BaPaOs2 intermetallic (Fm-3m) by DFT (r2SCAN) => atomic volume 22 Å³ per atom
CrVO4-type InPO4 by DFT (r2SCAN) => atomic volume 12 Å³ per atom; vs observed: volume 11.75 Å³/atom (diffraction)
LiPtInGa intermetallic (F-43m) by DFT (r2SCAN) => atomic volume 16 Å³ per atom
technetium manganese antimonide (TcMn3Sb2) (P-4m2) by DFT (r2SCAN) => atomic volume 18 Å³ per atom